Ga2Pt3Si4 (space group #44) was studied in r2SCAN, where its calculated band gap equals 0.00 eV. Ag23PbTcSb7O32 (space group C2) was studied in HSE06, where its calculated band gap equals 0.90 eV. Within HSE06, RuCa15O16 (space group #229) is found to have a calculated band gap of 3.70 eV. IrSr3O6 (space group #148) was studied in r2SCAN+rVV10, where its calculated band gap equals 0.98 eV. B20 RuGe (space group #198) was studied in r2SCANh, where its calculated band gap equals 0.60 eV. In experiments on RuGe (P213), the band gap is 0.15 eV (B20 cubic, ceramic, electrical resistivity). CdZn7P16 (space group C2) was studied in HSE06, where its calculated band gap equals 2.04 eV. Within r2SCAN, Fe3VB4 (space group #59) is found to have a calculated band gap of 0.00 eV. Within r2SCAN+D4, Te3SO12 (space group #4) is found to have a calculated band gap of 1.22 eV.